Computed values

Crystal, Space group, Case, Theory, Remark, Static dielectric constant ε_0, expt.
Mg₃Se₂Te, "Imm2, no. 44", -, PBEsol, -, 7.6, -
Be₂PN₃, "Cmc2₁, no. 36", "uniaxially strained by +1.5% along [001], zero transverse strain", r2SCAN, -, 8.8, -
NaH, "P6₃/mmc, no. 194", -, r2SCAN, -, 9.2, -
MgCd₂S₃, "P3m1, no. 156", under biaxial strain of -2% in the (0001) plane, PBEsol, -, 8.3, -
InGaAl₂P₄, "I4̄, no. 82", -, r2SCAN, -, 10.8, -
NaLiCa₂AsP, "Pmm2, no. 25", 1/1 superlattice, r2SCAN, -, 10.3, -
monoclinic Bi₂O₃, -, at 15 GPa, PBEsol, -, 31.8, "Bi2O3 (P21/c) at ambient pressure: static permittivity = 18.2 (298 K, at 2 MHz)"
MgB₂Se₃S, "Cm, no. 8", -, PBEsol, -, 13.3, -
Ba4N2HI, R-3m, +0.75% uniaxial strain along [0001], r2SCAN, -, 56.2, -
SrNbNO2, P4mm, -, r2SCAN, -, 23.5, -
BiTeF, "P6₃mc, no. 186", -, r2SCAN, -, 40.4, -
LaLuCu₂O₂Te₂, "P4mm, no. 99", -, PBEsol, doubtful, 21.2, -
FrLuSe₂, "R3̄m, no. 166", -, PBEsol, -, 13.9, -
AlInWO6, P312, -2% biaxial strain in the (10-10) plane, r2SCAN, -, 25.1, -
BaSrTe2, R-3m, -1.5% uniaxial strain along [11-20], PBEsol, -, 12.1, -
BaSrMgAs₂, "Cmc2₁, no. 36", at 1.5 GPa, PBEsol, doubtful, 16.4, -
ZnO2, Pa-3, -4.5% biaxial strain in the (001) plane, PBEsol, -, 11.5, -
ordered Mg₀.₅Hg₀.₅S, "I4̄2d, no. 122", -, PBEsol, doubtful, 11.7, -
K2Na2MgZn3P4, Fmm2, -, PBEsol, doubtful, 15.8, -
cubic double perovskite Ba₂MgWO₆, -, -, r2SCAN, -, 20.6, "static permittivity = 19 (complex perovskite, at microwave frequency)"
Cs₃NbSe₃Te, "R3m, no. 160", -, r2SCAN, -, 8.2, -
HfPdPb, "F4̄3m, no. 216", -, PBEsol, doubtful, 26.1, -
cubic YOH, "F4̄3m, no. 216", -, r2SCAN, -, 14.7, -
ZnV₂O₆, "Amm2, no. 38", under biaxial strain of -1% in the (001) plane, r2SCAN, -, 12.6, "unstrained ZnV2O6 (C2/m): static permittivity = 14.6 (polycrystal, microwave dielectric measurement)"